Computed values

crystal; symmetry; case; experiment; theory; remark; result
MgCdO2; I41/amd; -; -; HSE; -; calculated E_g 2.04 eV
Ni6AlGe; P4/mmm; -; -; r²SCAN; -; cell volume per atom 11.0 Å³/atom
SmRhSn; P-62m; (11-21) surface; -; learned potential, on a structure that it relaxed and DFT didn't; -; MLIP adsorption energy of H (MLIP-relaxed structure, no DFT relaxation) -0.50 eV
MgCaSrP2; Cmc21, no. 36; -; -; r²SCAN+rVV10; -; net spin moment 0.00 μ_B/atom
NaSCN; Pnma, no. 62; -; -; HSE; -; calculated min. direct gap 5.44 eV
Zr2Ge; I4/mcm; -; -; the RPA on the bulk modulus (on r²SCAN's orbitals); -; bulk modulus in the random-phase approximation 130 GPa
AlLu3O6; R-3, no. 148; -; -; r²SCAN; -; B_0 177 GPa
Cu2As2O7; C2/c, no. 15; -; -; r²SCAN; -; "maximum atomic magnetic moment μ_max 0.70 μB; volume magnetization μ_0M 0.00 T; magnetic energy difference ΔE = E_other − E_FM (lowest-energy other order) -27 meV per magnetic atom"
Fe6ZrGe4; R-3m, no. 166; -; -; r²SCAN; -; cell volume per atom 13.7 Å³/atom
MgAg6F12; R-3, no. 148; -; -; r²SCAN; -; heat of formation -1.68 eV atom⁻¹
Ni2ScGe3; I4/mmm, no. 139; -; -; r²SCAN; -; net spin moment 0.00 μ_B/atom
perovskite SnBaO3; -; -; -; the Wannier-Mott model (on r²SCAN's masses and permittivity); by the Wannier-Mott model; calculated binding energy of the exciton associated with the optical gap 0.11 eV
tetragonal Ni3P; -; (001) slab, no spin; -; r²SCAN; -; E_vac − E_F 5.03 eV
Pb4NaCs3; Cmcm, no. 63; (110) slab; -; r²SCAN; -; ionization potential (IP) 2.34 eV
L10 PtNi; -; -; Ni0.5Pt0.5 (alloy, Fm-3m): saturation moment per atom = 0.22 μB (average moment per atom); OFR2; -; net spin moment 0.53 μ_B/atom
Ca2SeBr2; P-3m1, no. 164; -; -; r²SCAN; -; net spin moment 0.00 μ_B/atom
Au7Ag4Pd; P-1, no. 2; (122) slab; -; r²SCAN; -; surface energy 0.94 J m⁻²
SrCaGe; Pnma; temperature: 300; -; r²SCAN; -; lattice thermal conductivity κ_L in the c direction at 300 K from the phonon BTE with the r2SCAN functional 1.89 W m⁻¹ K⁻¹
vacancy-ordered double perovskite WCs2Cl6; Fm-3m, no. 225; along: 1 1 0; -; r²SCAN; -; "theoretical tensile strength 1.37 GPa; critical strain at the ideal tensile strength 24 %"
Sb4Te3; R-3m; -; -; r²SCAN+D4; -; "rigidity modulus 21 GPa; Young's modulus 51 GPa"
Sc4PdZn3; Im-3m; -; -; r²SCAN; -; net spin moment 0.00 μ_B/atom
Ag3PS4; Pmn21, no. 31; -; optical gap = 2.43 eV (at room temperature, by diffuse reflectance); HSE; -; calculated E_g 2.24 eV
In2Sb2Te5; P-3m1, no. 164; -; -; the RPA on formation and cohesion (on r²SCAN's orbitals); -; RPA cohesive energy 2.55 eV atom⁻¹
BiLi3O4; P2/c, no. 13; -; -; G0W0 from r²SCAN; -; calculated E_g,dir − E_g (G0W0, no excitonic effects) 0.14 eV